DFT results

Crystal, Symmetry, Case, Method, Remark, Result, measured
Al3YO6, R3, uniaxially strained by -2.4% along [0001], TPSS, -, calculated bandgap 5.15 eV, -
GeSnO3, Amm2, -, DFT-r2SCAN, -, calculated direct band gap 3.239 eV, -
Pb2Si2CGe3, Cmm2, -, SevenNet-l3i5 (machine-learned potential), without LO-TO splitting, highest Γ-point phonon frequency 823 cm-1, -
Ga3AlSc2N6, P2/m, -, DFT-r2SCAN, -, ΔHf -1.01 eV/atom, -
CoIrMn2Ge2, P-6m2, -1% (0001) biaxial strain, MACE-MPA-0 (machine-learned potential), -, strain energy 3.675 meV atom⁻¹; ⟨σ∥⟩ (tension positive) -4.405 GPa, -
HfCs2F6, P-3m1, -, DFT (LDA), -, V/N 17.5 A^3/atom, volume 19.65 Å³/atom (diffraction)
AlGaO3, R3c, -, DFT-PBE, -, energy relative to the R32 ordering -6.398 meV atom⁻¹, -
TlCsF3, Fm-3m, "(110) biaxial strain, ε∥ = +1.6%, ε⊥ = 0", DFT-PBE, -, strain energy 1.285 meV atom⁻¹; ⟨σ∥⟩ (tension positive) 0.902 GPa, -